Simulation summary

CdPb4Se5 (I-4m2)
functional: PBE
calculated direct gap Eg,dir: 0.808 eV

rock-salt MgS (Fm-3m)
functional: B3LYP
calculated direct gap Eg,dir: 5.188 eV

AsP, atomically thin sheet, isotropic in-plane strain of -1.5%
functional: HSE06@PBE
calculated direct gap Eg,dir: 1.145 eV

Zn2Pb2S3Se (P3m1)
functional: LDA (VWN)
calculated direct gap Eg,dir: 1.150 eV

NbInCs4Br12 (R-3m), under uniaxial strain of +0.8% in the [11-20] direction
functional: HSE06@PBE
calculated direct gap Eg,dir: 2.055 eV

wurtzite GaAs (P63mc)
functional: GW (G0W0 from PBE)
calculated direct gap Eg,dir: 0.865 eV
observed: GaAs (zincblende, F-43m): band gap = 1.42 eV (300 K, spectroscopic ellipsometry)

NaYAsBr (R3m), +2% biaxial strain in the (0001) plane
functional: HSE06
calculated direct gap Eg,dir: 3.022 eV

B1 CaSe, under uniaxial strain of +1.2% in the [111] direction
functional: GW (G0W0 from PBE)
calculated direct gap Eg,dir: 4.609 eV
observed: unstrained CaSe (Fm-3m): smallest direct gap = 4.9 eV (at an unstated temperature)

BC2N (P2221), under uniaxial strain of -1% in the [001] direction
functional: HSE06@PBE
calculated direct gap Eg,dir: 3.279 eV

TaLaMg2O6 (C2/m)
functional: HSE06@PBE
calculated direct gap Eg,dir: 4.922 eV

GeSSe, atomically thin sheet, isotropic in-plane strain of +1.6%
functional: PBEsol
remark: doubtful: the gap is so narrow that the bands may be crossed or inverted
calculated direct gap Eg,dir: 0.686 eV

LaAgO2 (R-3m)
functional: LDA
calculated direct gap Eg,dir: 2.642 eV

SnSiGe2 (I-42d), -1% isotropic strain within the (001) plane
functional: HSE06@PBE
calculated direct gap Eg,dir: 1.082 eV

LiBS2 (P3m1), under uniaxial strain of +2% in the [0001] direction
functional: HSE06@PBE
calculated direct gap Eg,dir: 2.419 eV

BaSrHf2O6 (P4/mmm), +3% biaxial strain in the (001) plane
functional: HSE06@PBE
calculated direct gap Eg,dir: 5.487 eV

GeSi3O8 (Pmmm), +2.4% biaxial strain parallel to (001), zero out-of-plane strain
functional: HSE06@PBE
calculated direct gap Eg,dir: 5.223 eV

wurtzite MgO (P63mc)
functional: GW (G0W0 from PBE)
calculated direct gap Eg,dir: 5.713 eV
observed: MgO (Fm-3m): band gap = 7.7 eV (approximate)

wurtzite AlSb, -2.25% biaxial strain parallel to (10-10), zero out-of-plane strain
functional: HSE06@PBE
calculated direct gap Eg,dir: 1.520 eV
observed: unstrained AlSb (zincblende, F-43m): smallest direct gap = 2.22 eV

Hg2Cd3S5 (I-4m2)
functional: LDA
calculated direct gap Eg,dir: 0.426 eV

ScYO3 (R32)
functional: AM05
calculated direct gap Eg,dir: 4.454 eV

LiAsI4 (C2/m)
functional: LDA
calculated direct gap Eg,dir: 1.425 eV

zinc-blende InP (F-43m), -2% isotropic strain within the (001) plane
functional: GW (G0W0 from PBEsol)
calculated direct gap Eg,dir: 1.215 eV
observed: unstrained InP (F-43m): band gap = 1.34 eV (298 K)

GaAl3P4 (P-43m)
functional: PBE+D3(BJ)
calculated direct gap Eg,dir: 1.644 eV

La2MgO4 (I4/mmm)
functional: PBEsol
calculated direct gap Eg,dir: 2.510 eV